First-principles data

Fe6Ge2P [No. 189], (11-21) facet, slab: large by r2SCAN → F adsorption energy (r2SCAN) -0.74 eV
Tl3LuInAlCl18 [P21212] by HSE06 → theoretical energy band gap 2.49 eV
V7Mn6Fe2 [No. 10], (10-2) facet by r2SCAN → surface energy γ 2.38 J m⁻²
Bi4Sb3Br21 [No. 148] by r²SCAN+rVV10 → heat of formation -0.74 eV/atom
double perovskite barium magnesium tungstate by r2SCAN → average volume per atom 13.3 Å3/atom; vs expt.: volume 13.32 Å³/atom (diffraction)
TlYTeSe [P63mc] by HSE06 → theoretical minimum vertical gap between the valence and conduction bands 2.54 eV, theoretical SOC-corrected band gap 1.19 eV
Ag2ScS2Cl [No. 164] by r2SCAN → D_calc 4.47 g/cm^3, decomposition energy ΔE_d (compound minus competing phases) 93 meV per atom, E_coh per atom 3.94 eV/atom
CsMnN2 [No. 227] by r2SCAN → heat of formation -0.33 eV/atom